Simulation summary

A sheet of Ge2MoSiO6 was studied in GGA-PBEsol (remark: doubtful: the cell and its end members may not have kept one structure), where its ΔE_mix vs. isostructural 2D GeMoO3 and 2D GeSiO3 equals 151.6 meV atom⁻¹.

A neutral vacancy on the selenium sublattice (6-fold site) in a sheet of GeSb2Se2Te2 (28-atom cell, chemical potentials of the pure elements) was studied in RPBE (remark: doubtful: it includes the strain energy of another functional's geometry), where its energy of formation equals 1.28 eV.

Within rSCAN, a neutral aluminum-on-phosphorus antisite in tetragonal ordered AlP0.5Sb0.5 (P-4m2) (32-atom supercell) is found to have a calculated ε(lowest unoccupied) − ε(highest occupied) of 0.000 eV.

A sheet of skippenite (Bi2Se2Te) (R-3m) (3L) was studied in DFT-LDA, where its calculated band gap E_g equals 0.54 eV. When bulk Bi2Se2Te (alloy, R-3m) is measured, the band gap is 0.25 eV (ARPES at 10-80 K).

The (11-20) facet of trigonal TiSi3C4 (P3m1) (6.3 Å thick) was studied in GGA-PBEsol, where its conduction band minimum below the vacuum level equals 4.03 eV.

The (010) surface of PdNiSi2 (Pmc21) (5.8 Å film) was studied in GGA-PBEsol, where its mean NN distance equals 2.326 Å, its film thickness (nucleus to nucleus) equals 4.700 Å and its shortest nearest-neighbor distance equals 2.292 Å.

Within GGA-PBE, Ga4Al2N3P3 (P3m1) is found to have a cell parameter a of 3.522 Å and a lattice parameter c of 17.49 Å.

monoclinic MnFeGa2F10 (C2/m) was studied in GGA-PBEsol, where its net magnetic moment μ equals 0.64 Bohr magnetons per atom.

Within GGA-PBE, the (010) facet of orthorhombic ScNbSi2 (Pmc21) (15.6 Å thick) is found to have a density of electronic states g(E) within roughly 0.2 eV on either side of the Fermi level of 0.555 states/eV per atom.

The (11-20) facet of KO3Cl phase II (8.6 Å thick) was studied in r2SCAN meta-GGA, where its ionization potential (IP) equals 6.78 eV.

trigonal MoW2N3 (P31c) was studied in TPSS, where its density of electronic states g(E) within roughly 0.4 eV on either side of the Fermi level equals 0.551 states/eV per atom.

Neutral interstitial boron in rhombohedral Hf5CN4 (R-3m) (30-atom cell, chemical potentials of the pure elements) was studied in DFT-LDA (remark: doubtful: it includes the strain energy of another functional's geometry), where its energy of formation equals 3.25 eV.